Computed values

1. SbAlN2 (Cm): PET-OMAD-S (machine-learned potential) formation energy per atom -0.5 eV per atom
2. BeLi2SiO4 (Pc), [010] axis strained uniaxially by +1.5%: CHGNet 0.3.0+D3(BJ) (machine-learned potential) mean atomic volume 9 Å³ per atom; vs expt.: unstrained BeLi2SiO4 (Pc): volume 8.88 Å³/atom (diffraction)
3. Zn3HgCd2Te6 (P3m1): HSE06@PBE calculated E_gap 1.2 eV
4. Zr2Pb2N3F3 (Pmmm), external pressure of 10 GPa: DFT (LDA) mean atomic volume 13 Å³ per atom
5. Ni3Cu3Sn2 (Pm): DFT-r2SCAN average DOS within approximately ±0.2 eV of the Fermi level 0.484 states/eV per atom
6. δ-GaSe (P63mc), [11-20] axis strained uniaxially by +1%: HSE06@PBE calculated minimum direct band gap 1.597 eV; vs expt.: GaSe (P63mc): band gap 3.5 eV (film, 1 layer, 77 K, scanning tunnelling spectroscopy)
7. InCsO2 (P63/mmc), external pressure of 4 GPa: DFT-PBEsol (remark: without LO-TO splitting) ω_max(Γ) 485 1/cm
8. NiMoSi4 (R-3m), external pressure of 2 GPa: PET-OMat-S (machine-learned potential) mean atomic volume 14 Å³ per atom